Cs6OBr4 (R-3c, no. 167)
functional: GGA-PBEsol
remark: doubtful
orientationally averaged effective hole mass (harmonic average): 7.037 m_0

niobium carbide (Fm-3m, no. 225), on the lattice of ZrC
functional: r2SCAN meta-GGA
remark: without LO-TO splitting
highest phonon wavenumber at q = 0 (without LO–TO splitting): 340 cm^-1
experimental value: unstrained NbC (Fm-3m): zone-centre TO phonon 17 THz (zone-centre optical mode, TO and LO not distinguished)

ordered In0.5Ga0.5P0.5As0.5 (Pmm2, no. 25)
functional: GW (G0W0 from PBE)
theoretical bandgap: 0.98 eV

FeSi-type cobalt monosilicide
functional: PET-MAD-S 1.6 (machine-learned potential)
average volume per atom: 10.5 Å³ per atom

Co2FeCd (Fm-3m, no. 225)
functional: GGA-PBE
lowest zone-center optical phonon frequency (negative if imaginary): 169.4 cm^-1

yttrium nickel borocarbide (I4/mmm, no. 139), at 10 GPa
functional: GGA-PBE
unit-cell parameter a: 3.484 Å
lattice parameter c: 10.25 Å
calculated density: 6.406 g cm⁻³
mean NN distance: 1.834 Å
shortest C–neighbor distance in the first coordination shell: 1.478 Å
longest C bond length in the first coordination shell: 1.478 Å
experimental value: YNi2B2C (I4/mmm) at ambient pressure: a = 3.52 Å (approximate)

ordered Mg0.25Cd0.5Zn0.25S (P3m1, no. 156)
functional: GGA-PBEsol
electron effective mass: 0.17 m_0

GeSi2N4 (Pm, no. 6), -2% biaxial strain in the (100) plane
functional: GGA-PBEsol
unit-cell parameter a: 7.816 Å
b-axis lattice constant: 2.910 Å
lattice parameter c: 7.614 Å
calculated density: 4.050 g cm⁻³
mean NN distance: 1.743 Å
shortest N–neighbor distance in the first coordination shell: 1.711 Å

diindium pentatelluride (I4/m, no. 87)
functional: rev-vdW-DF2
average volume per atom: 35.4 Å³ per atom
experimental value: In2Te5 (C2/c): volume 35.19 Å³/atom (diffraction)

MoVP2 (Imm2)
functional: MACE-MPA-0 (machine-learned potential)
formation enthalpy: -0.73 eV/atom

LiNbS3 (C2/m)
functional: GGA-PBEsol
orientationally averaged effective hole mass (harmonic average): 0.351 m_0

GaInAsN (R3m, no. 160)
functional: GGA-PBE
calculated density: 5.737 g cm⁻³
mean NN distance: 2.276 Å
unit-cell parameter a: 3.716 Å
lattice parameter c: 19.85 Å
average nearest-neighbor distance at the 4-coordinate N site: 2.194 Å

TaNbO4 (Cmmm)
functional: GGA-PBEsol
electronic density of states near the Fermi level (within about 0.2 eV): 0.481 states/eV per atom
G_VRH: 102.1 GPa
modulus of elasticity (Hill average): 270.9 GPa
Poisson's ratio (Voigt–Reuss–Hill average): 0.326
v_L (polycrystal): 7.032 km s⁻¹
shear sound speed (polycrystalline): 3.570 km s⁻¹

NaGaTe2 (I4/mcm, no. 140), on the lattice of NaInTe2
functional: GGA-PBE
remark: doubtful: the gap is so narrow that the bands may be inverted
orientationally averaged effective hole mass (harmonic average): 0.492 m_0

ZrRuCo5Ge6 (Cmm2, no. 35)
functional: GGA-PBEsol
formation enthalpy: -0.40 eV/atom

ordered HgZnSbBr0.5Cl0.5 (P3m1, no. 156)
functional: WC
theoretical bandgap: 0.00 eV